{"compound": "monoclinic IrPt5Pd4Si5", "space_group": "#5", "system": "dopants close together", "method": "r2SCAN+SOC", "density of states within about 0.4 eV of the Fermi level [states/eV per atom]": 0.312}
{"compound": "L21 TiCu2In", "system": "neutral Ti-on-Cu antisite (Ti_Cu), 32-atom simulation cell", "method": "r²SCAN", "density of states within about 0.4 eV of the Fermi level [states/eV per atom]": 0.545}
{"compound": "tetragonal MgY3Ag4", "space_group": "#123", "system": "neutral Y monovacancy (V_Y) (site 1 of 3), 32-atom simulation cell", "method": "HSE06", "density of states within about 0.4 eV of the Fermi level [states/eV per atom]": 0.605}
{"compound": "rhombohedral Nb2Mn3Pt", "space_group": "#166", "system": "Pt-site Au (Au_Pt), substituted fraction x = 1/4", "method": "HISS", "density of states within about 0.4 eV of the Fermi level [states/eV per atom]": 0.554}
{"compound": "Ti4ZnGe7", "space_group": "I-4m2", "method": "MN12-L", "density of states within about 0.4 eV of the Fermi level [states/eV per atom]": 0.380}
{"compound": "tetragonal Sr2Ir4InGe3", "space_group": "#115", "system": "neutral Ir monovacancy (V_Ir) (site 1 of 3), 30-atom simulation cell", "method": "r²SCAN", "density of states within about 0.4 eV of the Fermi level [states/eV per atom]": 0.450}
{"compound": "triclinic SrCu2Sn2", "space_group": "#2", "method": "GGA-PBEsol", "density of states within about 0.4 eV of the Fermi level [states/eV per atom]": 0.380}
{"compound": "MgV6P4", "space_group": "P-6m2", "method": "r2SCAN+SOC", "density of states within about 0.4 eV of the Fermi level [states/eV per atom]": 0.792}
{"compound": "Sc5Si2Bi", "space_group": "Fmmm", "system": "neutral Si-on-Bi antisite, 32-atom cell", "method": "r²SCAN", "density of states within about 0.4 eV of the Fermi level [states/eV per atom]": 1.071}
{"compound": "orthorhombic Mg5Y3", "space_group": "#65", "system": "neutral interstitial Mg (Mg_i), 32-atom simulation cell", "method": "HSE12s", "density of states within about 0.4 eV of the Fermi level [states/eV per atom]": 0.627}
{"compound": "trigonal Ni2Ag2Cu2Al9", "space_group": "#156", "method": "HSE06", "density of states within about 0.4 eV of the Fermi level [states/eV per atom]": 0.191}
{"compound": "orthorhombic La2Rh4GaAs3", "space_group": "#21", "system": "Rh-site Pt (Pt_Rh) (site 2 of 3), substituted fraction x = 1/12", "method": "HISS", "density of states within about 0.4 eV of the Fermi level [states/eV per atom]": 0.423}
{"compound": "monoclinic Pd4Cu3In2", "space_group": "#12", "system": "neutral Cu-on-Pd antisite (Cu_Pd) (next to 6 Cu, 3 In and 3 Pd), 36-atom simulation cell", "method": "r2SCAN+SOC", "density of states within about 0.4 eV of the Fermi level [states/eV per atom]": 0.332}
{"compound": "hexagonal LuPtAs", "space_group": "#194", "method": "r²SCAN", "density of states within about 0.4 eV of the Fermi level [states/eV per atom]": 0.231}
{"compound": "cubic Ti2Ni", "space_group": "#227", "system": "Ti-site Sc (Sc_Ti) (6-fold site), substituted fraction x = 1/16", "method": "GGA-PBEsol", "density of states within about 0.4 eV of the Fermi level [states/eV per atom]": 1.400}
{"compound": "tantalum disulfide", "system": "atomically thin sheet", "method": "MS-B86bl", "density of states within about 0.4 eV of the Fermi level [states/eV per atom]": 0.464}
{"compound": "orthorhombic MnNiS4", "space_group": "#74", "system": "S-site N (N_S) (next to 2 Mn and 1 Ni), x_N = 6.25%", "method": "r2SCAN+rVV10", "remark": "not the ground state", "density of states within about 0.4 eV of the Fermi level [states/eV per atom]": 0.285, "spin polarisation near the Fermi level [%]": 3.05, "net spin moment of the cell [μB]": 10.65, "largest spin moment on one atom [μB]": 2.982}
{"compound": "trigonal Mn2Fe3Co", "space_group": "#156", "system": "Co-site Ni (Ni_Co), substituted fraction x = 1/6", "method": "GGA-PBEsol", "density of states within about 0.4 eV of the Fermi level [states/eV per atom]": 1.184, "spin polarisation near the Fermi level [%]": 45.67, "net spin moment of the cell [μB]": 65.72, "largest spin moment on one atom [μB]": 2.415}
{"compound": "La2BiO2", "space_group": "I4/mmm", "system": "Cl substituting for O, 1 in 10", "method": "r²SCAN", "remark": "doubtful: the average over energy may be far from the value at the Fermi level itself, and can even change the other way", "density of states within about 0.4 eV of the Fermi level [states/eV per atom]": 0.139}
{"compound": "orthorhombic VAu6Cu", "space_group": "#47", "method": "AM05", "density of states within about 0.4 eV of the Fermi level [states/eV per atom]": 0.702, "largest spin moment on one atom [μB]": 2.510}
{"compound": "Sc3Cu", "space_group": "Immm", "system": "neutral Cu interstitial, 36-atom cell", "method": "SG4", "density of states within about 0.4 eV of the Fermi level [states/eV per atom]": 1.192}
{"compound": "tetragonal ScTi2Al4", "space_group": "#139", "method": "r²SCAN", "density of states within about 0.4 eV of the Fermi level [states/eV per atom]": 0.825}
{"compound": "L12 titanium trialuminide", "method": "WC", "density of states within about 0.4 eV of the Fermi level [states/eV per atom]": 0.567}
{"compound": "tetragonal LaPt3Sb", "space_group": "#107", "system": "neutral Pt monovacancy (V_Pt) (9-fold site), 25-atom simulation cell", "method": "HISS", "density of states within about 0.4 eV of the Fermi level [states/eV per atom]": 0.431}
{"compound": "tetragonal LaYRu2Si2", "space_group": "#99", "system": "Y-site Gd (Gd_Y), substituted fraction x = 1/4", "method": "HSE06", "density of states within about 0.4 eV of the Fermi level [states/eV per atom]": 0.497, "spin polarisation near the Fermi level [%]": -0.76, "net spin moment of the cell [μB]": 7.531, "largest spin moment on one atom [μB]": 7.151}
{"compound": "trigonal BaMgZn2Al2", "space_group": "#164", "system": "neutral Al monovacancy (V_Al), 24-atom simulation cell", "method": "AM05", "density of states within about 0.4 eV of the Fermi level [states/eV per atom]": 0.494}
{"compound": "tetragonal MgSc6In", "space_group": "#123", "system": "Sc-site Ta (Ta_Sc) (next to 2 In, 2 Mg and 8 Sc), substituted fraction x = 1/24", "method": "r2SCAN+SOC", "density of states within about 0.4 eV of the Fermi level [states/eV per atom]": 1.303}
{"compound": "rhombohedral Ti5Ga2N3", "space_group": "#166", "method": "LDA", "density of states within about 0.4 eV of the Fermi level [states/eV per atom]": 0.452}
{"compound": "tetragonal Sr2Rh4GeSb3", "space_group": "#115", "method": "HSE06", "density of states within about 0.4 eV of the Fermi level [states/eV per atom]": 0.478}
{"compound": "hexagonal ordered Sn0.5Ge0.25Si0.25", "space_group": "#186", "system": "neutral Ge-on-Si antisite (Ge_Si), 32-atom simulation cell", "method": "HSE12s", "density of states within about 0.4 eV of the Fermi level [states/eV per atom]": 0.151}
{"compound": "tetragonal Nb5S4", "space_group": "#87", "system": "S-site P (P_S), substituted fraction x = 1/12", "method": "HSE06", "density of states within about 0.4 eV of the Fermi level [states/eV per atom]": 0.368}
{"compound": "AlB2-type chromium diboride", "space_group": "#191", "method": "GGA-PBEsol", "density of states within about 0.4 eV of the Fermi level [states/eV per atom]": 0.753, "spin polarisation near the Fermi level [%]": 43.64, "largest spin moment on one atom [μB]": 0.595, "lab value": "ordered moment = 0.5 μB (for Cr, in a cycloidal order, by neutron scattering, on a very thin sample)"}